r²SCAN predicts that a free-standing 2D crystal of MgCl2 has an electron affinity (EA) of 1.62 eV. LDA predicts that Al2NAs [Pmn21] (+2% uniaxial deformation along [100]) has a density of states within about 0.2 eV of the Fermi energy of 0.070 states/eV per atom, a strain-induced change in total energy of 2.326 meV/atom and an applied uniaxial stress (σ > 0 for tension) of 2.494 GPa. Measurements on SnO2 (P42/mnm) find a volume of 11.91 Å³/atom (diffraction). PBE+D3 predicts that SnO2 [R32] has a V/N of 26.3 Å³/atom. When unstrained ZnTe (cubic, F-43m) is measured, the density is 5.72 g/cm³ (298 K). When unstrained ZnTe (wurtzite, P63mc) is measured, a = 4.31, c = 7.09 Å (298 K). PBEsol predicts that wurtzite ZnTe [P63mc] (-2% uniaxial strain along [0001]) has a lattice constant a of 4.299 angstrom, a length of lattice vector c of 6.903 angstrom, a D_calc of 5.802 g/cm3, an average nearest-neighbor distance of 2.609 angstrom, a shortest Zn–X distance (X in the first shell) of 2.609 angstrom and a d_max from Zn to its first coordination shell of 2.621 angstrom.